We ran DFT (r2SCAN) on orthorhombic zinc metastannate [No. 38] and found that its V/N is 17 Å³/atom.
When β-silicon nitride (-1.6% [0001] uniaxial strain) is calculated with PET-OMat-S (machine-learned potential), the V/N is 11 Å³/atom. Measurements on unstrained Si3N4 (P63/m) find a volume of 10.39 Å³/atom (150 K, diffraction).
When Y2TeO6 [I-42m] is calculated with hybrid DFT (HSE06), the V/N is 14 Å³/atom. As measured, Y2TeO6 (P212121) has a volume of 13.08 Å³/atom (293 K, diffraction).
When orthorhombic Ti₄CdAg [No. 59] is calculated with DFT (r2SCAN), the V/N is 18 Å³/atom.
We ran PET-OMat-S (machine-learned potential) on orthorhombic Sc₃Zn₄Si₄ [No. 71] and found that its V/N is 17 Å³/atom.
We ran DFT (r2SCAN) on orthorhombic Hf₂B₃C [No. 44] (-2% [010] uniaxial strain) and found that its V/N is 9 Å³/atom.
When tetragonal Zr₅Ru₄Co [No. 123] (under 12 GPa pressure) is calculated with PET-MAD-S 1.6 (machine-learned potential), the V/N is 16 Å³/atom.
We ran GFN1-xTB (tight binding) on tetragonal In₃Ga₂P₄As [No. 119] and found that its V/N is 25 Å³/atom.
We ran HISS+SOC on cubic LuRuZn₄ [No. 216] and found that its V/N is 15 Å³/atom.
When Ti7W6O30 [P3] is calculated with DFT (r2SCAN), the V/N is 12 Å³/atom.
When tetragonal K₂CaH₄ [No. 139] is calculated with DFT (LDA), the V/N is 18 Å³/atom.
When trigonal Co₃Pd₂Ge₃ [No. 156] is calculated with DFT-PBEsol, the V/N is 13 Å³/atom.
We ran hybrid DFT (HSE06) on LiNbIrAl [P-42m] and found that its V/N is 15 Å³/atom.
We ran r2SCAN+rVV10 on C10H14O4Pt [P-1] (-2.4% biaxial strain in the (001) plane) and found that its V/N is 9 Å³/atom. Experiment gives unstrained C10H14O4Pt (P-1) a volume of 9.54 Å³/atom (200 K, diffraction).
When Al [Fm-3m] is calculated with PET-OMat-S (machine-learned potential), the V/N is 16 Å³/atom. When Al (Fm-3m) is measured, the volume is 16.41 Å³/atom (diffraction).
When orthorhombic titanium carbide [No. 65] is calculated with hybrid DFT (HSE06), the V/N is 11 Å³/atom. As measured, TiC (Fm-3m) has a volume of 10.13 Å³/atom (diffraction).